Simulation summary

N12 run on Ag4ZnCuAl2 [Cmmm], cell parameters taken from Pd4ZnCuAl2 finished: density of states within about 0.2 eV of the Fermi energy = 0.218 states/eV per atom
r2SCAN+rVV10+SOC run on BeHgCd2S4 [R3m], cell parameters taken from BeHgZn2S4 finished: calculated Eg^dir = 1.509 eV
PET-OMAD-S (machine-learned potential) run on Al3GaP2As2 [Amm2], +1.6% [100] uniaxial strain, lateral dimensions fixed finished: elastic strain energy = 2.287 meV/atom, uniaxial stress (tension positive) = 2.089 GPa
PET-OMat-S (machine-learned potential) run on Ti5Ir [Cmmm] finished: softest optical mode frequency at q = 0 (negative if unstable) = 61.46 cm^-1
SCAN run on KPO3 [R3m] finished: CBM effective mass = 0.63 mₑ
DFT-PBEsol run on Sn6STe5 [P-3m1], at 4 GPa finished: average volume per atom = 27.7 Å³/atom
PET-OMat-S+D3(BJ) (machine-learned potential) run on Sb2O3 [P21/c], -1.2% biaxial strain in the (010) plane finished: average volume per atom = 15.9 Å³/atom; vs expt.: unstrained Sb2O3 (Fd-3m): volume 17.17 Å³/atom (diffraction)
DFT-r2SCAN run on Zr2CO [R-3m], pressure: 6 GPa finished: (ρλ)_ab = 9.138 10⁻¹⁶ Ω m², c-axis resistivity–mean free path product = 27.50 10⁻¹⁶ Ω m²
mBEEF run on Nb6RuAu [Pm-3] finished: average volume per atom = 17.0 Å³/atom
evGW@r2SCAN run on AuRhS2 [R-3m] finished: calculated bandgap = 1.54 eV
DFT-HSE06 run on MnP-type NiSi [Pnma] (remark: without LO-TO splitting) finished: maximum zone-center phonon frequency (no LO-TO splitting) = 421 cm^-1; vs expt.: NiSi (Pnma): highest zone-centre phonon 398 cm⁻¹ (film, Raman scattering at room temperature)
r2SCAN+rVV10 run on BaO [P6_3mc] finished: softest optical mode frequency at q = 0 (negative if unstable) = 42.51 cm^-1
HSE06+D3(BJ) run on La2YF3Br6 [C2/m] finished: calculated bandgap = 4.65 eV
DFT-PBEsol run on Rh2CuGe [P4/mmm] finished: average volume per atom = 13.0 Å³/atom
DFT-r2SCAN run on Ru3Zn [P4/mmm], cell parameters taken from Co3Zn finished: density of states within about 0.2 eV of the Fermi energy = 0.832 states/eV per atom, average Fermi velocity = 5.058 10⁵ m/s
DFT-HSE06 run on Cd4SnTe5 [Imm2] finished: lattice parameter a = 4.652 angstrom, lattice parameter b = 24.22 angstrom, lattice parameter c = 6.633 angstrom, theoretical density = 5.361 g/cm3, average nearest-neighbor distance = 2.865 angstrom